Benchmark for Pr6N3S4Br (Pnma)

### Volume
| source | value | notes |
|---|---|---|
| r2SCAN | 23.24 Å³/atom | calculated |
| expt. | 22.57 Å³/atom | diffraction |